Simulation summary

Ti2PtPd (Cmmm) by vdW-DF-cx (remark: doubtful: it includes the strain energy of another functional's geometry) -> formation energy from the elements -0.76 eV per atom
MgGeP2 (P-4m2), -0.5% uniaxial strain along [100] by hybrid DFT (HSE06) -> V/N 21.8 Å³/atom
CaZnAgSi2 (#119) by DFT (r2SCAN) -> density of states within about 0.2 eV of the Fermi energy 0.184 states/eV per atom, intraband plasma frequency ωp (isotropic average) 4.860 eV, ħω_p,ab 4.992 eV, bare c-axis plasma frequency ωp,c 4.584 eV, direction-averaged ρλ 20.33 10⁻¹⁶ Ω m², bulk resistivity × MFP, basal plane 20.24 10⁻¹⁶ Ω m²
C54 TiSi2 by AM05 -> V/N 13.7 Å³/atom; vs measured: volume 14.14 Å³/atom (diffraction)
NbNi2Si2 (#139) by PET-OMAD-S (machine-learned potential) -> V/N 12.7 Å³/atom
Hf2N2Te (#71) by DFT (r2SCAN) (remark: doubtful) -> effective mass of electrons 0.39 m₀
cubic GaN, [110], [001] shear strain component = +3.6% by DD-r2SCANH -> theoretical energy band gap 3.19 eV; vs measured: unstrained GaN (cubic, F-43m): band gap 3.23 eV (300 K)
B5N3PAs (#44), [001], [100] shear strain component = +1.5% by hybrid DFT (HSE06) -> lowest zone-centre optic mode frequency (negative when imaginary) 184.3 cm^-1
Li2PbGeS3Se (#8), biaxially strained by -1% in the (010) plane by HISS -> theoretical energy band gap 3.07 eV
BeCdO2 (#122), at 12 gigapascals by N12-SX -> theoretical smallest direct gap 3.354 eV
B1 CaSe, +1% [111] uniaxial strain by DFT (PBEsol) -> theoretical smallest direct gap 2.814 eV; vs measured: unstrained CaSe (NaCl type, Fm-3m): smallest direct gap 4.9 eV (single crystal, 2 K, direct gap at X point)
Y6ZnGeN8 (#111) by DFT (r2SCAN) -> theoretical smallest direct gap 0.798 eV
TiTaWPt (#216) by EAM (force field) -> bulk modulus K 200 GPa
TeSeO6 (#34) by DFT (r2SCAN) -> V/N 11.6 Å³/atom
Hf3TaAl2 (P-3m1) by PET-OMAD-S (machine-learned potential) -> V/N 18.7 Å³/atom
Mg5Ag (#155), using the Mg5In cell parameters by MS0 -> density of states within about 0.2 eV of the Fermi energy 0.329 states/eV per atom
Na2ScSbTe4 (#10) by MS0 -> effective mass of electrons 0.19 m₀
LaYSc2Au4Al4 (#12) by PET-OMAD-S (machine-learned potential) (remark: without LO-TO splitting) -> highest-frequency Γ mode without LO–TO splitting 327 cm^-1
BaCu2O4 (#88) by PET-OMat-S (machine-learned potential) -> bulk modulus K 103 GPa
V6Mn4CoPd (I4/mmm) by DFT (PBEsol) -> bulk modulus K 240 GPa
NbRh3 (#221) by DFT (r2SCAN) -> V/N 14.4 Å³/atom; vs measured: volume 14.43 Å³/atom (diffraction)
CaZn3O4 (P-4m2) by rigid-ion Morse (force field) -> V/N 13.1 Å³/atom
Ba2SrCa7Zn2 (I4mm) by DFT (PBEsol) -> density of states within about 0.4 eV of the Fermi energy 1.183 states/eV per atom, VRH shear modulus G 10.21 GPa, Hill Young's modulus EH 25.75 GPa, second-order elastic constant C11 27.24 GPa, second-order elastic constant C12 13.95 GPa, second-order elastic constant C13 13.50 GPa
anatase TiO2 (I41/amd), -0.8% uniaxial strain along [001] by GFN1-xTB (tight binding) -> lowest zone-centre optic mode frequency (negative when imaginary) -57.52 cm^-1